Simulation summary

Task: estimate the PET-MAD-S 1.6 (machine-learned potential) result for Zn₂CaN₂ [P-3m1].
Answer: orientation-averaged phonon thermal conductivity at 300 K 10.01 W/m·K, κph(300 K) perpendicular to the c axis 10.72 W/m·K, c-axis lattice thermal conductivity at 300 K 8.604 W/m·K and isotopically pure lattice thermal conductivity κ_pure at 300 K, averaged over x, y and z 10.32 W/m·K

Q: What does r²SCANh give for zinc-blende BeSe [F-43m]?
A: The computed energy gap is 3.63 eV.
When it is measured, the band gap is 4.0 eV.

Task: estimate the DFT-LDA result for ZrHfSi₂O₈ [I-4m2].
Answer: mixing energy relative to HfSiO₄ and ZrSiO₄ in the I41/amd structure 0.222 meV per atom

Task: estimate the PET-OMat-S (machine-learned potential) result for HfTa3Al2C2 [P3m1].
Answer: E_f -0.60 eV atom⁻¹

Task: estimate the GGA-PBEsol result for CdMgS2 [P3m1].
Answer: me* 0.19 mₑ

Task: estimate the DFT-LDA result for NaI [Fm-3m].
Answer: computed energy gap 3.43 eV
In experiments on it, the band gap is 5.9 eV (300 K, Tl-activated scintillator).

Task: estimate the r²SCAN result for NaNCO [R3m] (ε_biax = +1% in the (0001) plane).
Answer: volume 14.0 Å³/atom
When unstrained NaNCO (R3m) is measured, the volume is 13.93 Å³/atom (diffraction).

Q: What does DFT-LDA give for YNaS₂ [R-3m] (remark: without LO-TO splitting)?
A: The top zone-centre optical mode is 278 cm⁻¹.
In the lab, YNaS2 (R-3m) shows a highest zone-centre phonon of 279 cm⁻¹ (powder, Raman).

Task: estimate the r²SCAN result for Li₈Se₃O [Pm-3m] (remark: doubtful).
Answer: directionally averaged hole effective mass (harmonic mean) 0.880 mₑ

Q: What does PET-OMat-S (machine-learned potential) give for rock-salt SrTe [Fm-3m] (+0.8% biaxial strain in the (001) plane)?
A: The energy difference ΔE with respect to the unstrained lattice is 1.232 meV per atom and the average of the two in-plane principal stresses (tension taken as positive) is 0.636 GPa.

Q: What does GGA-PBEsol give for AlBPSb [P3m1]?
A: The volume is 19.3 Å³/atom.

Q: What does vdW-DF-cx give for tetragonal LaC₂ [I4/mmm]?
A: The average DOS within approximately ±0.2 eV of the Fermi level is 0.335 states/eV per atom and the mean Fermi speed is 7.335 10⁵ m/s.